crystal & symmetry & system & method & remark & result & expt. \\
\hline
Li₃NaS₄Ti & P4̄3m & - & DFT (r2SCAN) & doubtful & electron effective mass m* 2.33 m_0 & - \\
Cd₂SeTe₂Zn & Cm & - & HSE12s & - & calculated energy band gap 1.7 eV & - \\
ClCsO₆Ti & P312 & biaxially strained by -2.4% in the (0001) plane & DFT-PBEsol & - & strain energy 13.73 meV atom⁻¹; mean biaxial stress (tension positive) -6.189 GPa & - \\
La2NiCu3 & Pmm2 & - & BEEF-vdW & - & density of states N(E) averaged over approximately EF ± 0.2 eV 0.743 states/eV per atom & - \\
As₃Cu₄Mg₄P & I4mm & - & PET-OMAD-S (machine-learned potential) & - & ΔEf -0.4 eV per atom & - \\
wurtzite OZn & - & - & HSEsol & - & calculated energy band gap 2.5 eV & band gap 3.2 eV (bulk) \\
CdPb₄S₄Se & R3m & - & hybrid DFT (HSE06) & - & theoretical density 7.398 g/cm³; avg. NN distance rNN 2.920 Å; a-axis lattice constant 4.178 Å; lattice parameter c 51.16 Å; average distance from the Cd site to its 6 nearest neighbors 2.834 Å & - \\
AlCaCu & P6̄m2 & - & hybrid DFT (HSE06) & doubtful: it includes the strain energy of another functional's geometry & ΔEf -0.2 eV per atom & - \\
Ca₂LaRhSr & P4/mmm & - & vdW-DF & - & cell volume per atom 38 A^3/atom & - \\
CsS₂Sc & P6₃/mmc & 6 GPa & DFT (r2SCAN) & - & cell volume per atom 23 A^3/atom & - \\
N₂S₂Sr₅ & C2/m & - & r2SCAN+SOC & - & calculated energy band gap 1.1 eV & - \\
CuGe₂SiSr & I4mm & - & DFT-PBEsol & without LO-TO splitting & highest Γ-point phonon frequency 325 cm⁻¹ & - \\
AsGe₅W₃ & C2 & - & DFT (r2SCAN) & - & average distance from the W site to its 10 nearest neighbors 2.739 Å & - \\
BeS₄Zn₃ & P4̄3m & - & PBEsol+D3(BJ) & - & static dielectric constant ε0 8 & - \\
In4BP5 & I-4m2 & - & PET-MAD-S 1.6 (machine-learned potential) & - & ΔEf -0.1 eV per atom & - \\
BaRh₂Sn₂ & I4/mmm & - & DFT-PBEsol & - & cell volume per atom 23 A^3/atom & - \\
Mg₂S₃Te₂Zn₃ & R3m & +2% strain along the [11̄00] axis, no transverse cell relaxation & DFT (r2SCAN) & - & strain energy 2.811 meV atom⁻¹; longitudinal stress in uniaxial tension (+) or compression (−) 1.818 GPa & - \\
Al₄N₃P & P3m1 & with the lattice vectors of Ga₄N₃P & r2SCAN+SOC & - & density of states N(E) averaged over approximately EF ± 0.2 eV 0.040 states/eV per atom & - \\
ISbZn & Cmcm & - & PET-OMat-S+D3(BJ) (machine-learned potential) & - & modulus of rigidity (Hill average) 12.04 GPa; aggregate Young's modulus Y (VRH) 30.53 GPa; isotropic Poisson ratio (VRH) 0.268 & - \\
S₂Zr & P6₃mc & - & HSE06+D3 & - & a-axis lattice constant 3.663 Å; lattice parameter c 12.09 Å; theoretical density 3.672 g/cm³; avg. NN distance rNN 2.556 Å; shortest Zr nearest-neighbour distance 2.555 Å; longest Zr bond length in the first coordination shell 2.556 Å & S2Zr (hexagonal, P-3m1): density 3.82 g/cm³ (298 K) \\
AsCa₂NaRbSb & P4mm & - & DFT-PBEsol & - & cell volume per atom 35 A^3/atom & - \\
Bi₂Mg₄O & I4/mmm & - & hybrid DFT (HSE06) & - & calculated minimum direct energy gap 1.058 eV & - \\
ErAu5 & F-43m & - & SevenNet-0 (machine-learned potential) & without LO-TO splitting & highest Γ-point phonon frequency 217 cm⁻¹ & - \\
CdCsF₄Tl & I4mm & with the lattice vectors of CsMgTlF₄ & AK13 & - & calculated minimum direct energy gap 5.841 eV & - \\
As₃In₇N₃Sb & Imm2 & - & HSEsol & - & density of states N(E) averaged over approximately EF ± 0.4 eV 0.089 states/eV per atom & - \\
marcasite-type FeSe₂ & Pnnm & 4 GPa & DFT (r2SCAN) & - & cell volume per atom 16 A^3/atom & FeSe2 (Pnnm) at ambient pressure: volume 16.51 Å³/atom (148 K, diffraction) \\
Mg₃O₈Si₂Zn & Cm & +3% uniaxial strain parallel to [001] & hybrid DFT (HSE06) & - & a-axis lattice constant 9.311 Å; lattice parameter b 2.748 Å; lattice parameter c 9.697 Å; theoretical density 4.317 g/cm³; avg. NN distance rNN 1.857 Å; shortest Si nearest-neighbour distance 1.724 Å & - \\
ordered Mo₀.₅W₀.₅O₃ & Pma2 & - & DFT (r2SCAN) & - & highest Γ-point phonon frequency of the simulation cell 1038 cm⁻¹ & - \\
K₂NbO₆Sb & Fm3̄m & with the lattice vectors of K₂NbBiO₆ & GW (G₀W₀@r2SCAN) & - & calculated minimum direct energy gap 3.289 eV & - \\
BiSb3STe5 & Pm & - & r2SCAN+D3(BJ) & - & cell volume per atom 32 A^3/atom & - \\
Cd4PbS5 & I4/mmm & - & hybrid DFT (HSE06) & - & density of states N(E) averaged over approximately EF ± 0.2 eV 0.033 states/eV per atom & - \\
Ir₂Ni & P3̄m1 & +2% uniaxial strain parallel to [112̄0] & DFT (r2SCAN) & without LO-TO splitting & highest Γ-point phonon frequency 263 cm⁻¹ & - \\